| Compound | Space group | Case | experimental value | Functional | net magnetic moment μ [Bohr magnetons per atom] |
|---|---|---|---|---|---|
| CoPd | R-3m | at 9 GPa | CoPd (alloy, Fm-3m) at ambient pressure: saturation moment per atom = 1.165 μB (magnetic induction) | GGA-PBEsol | 1.07 |